Calculated properties

PBEsol predicts that monoclinic PbSnO3 (C2/m) has a V/N of 15.0 Å³/atom. In experiments on PbSnO3 (Fd-3m), the volume is 15.39 Å³/atom (diffraction).

HSE06 predicts that monoclinic PbZn3TeSeS2 (Pm) has a V/N of 25.6 Å³/atom.

HSE06+D3(BJ) gives SrCdAsI (R-3m) a V/N of 30.7 Å³/atom.

r2SCAN+rVV10 gives cubic Mg6Zn2N (Fm-3m) a V/N of 17.2 Å³/atom.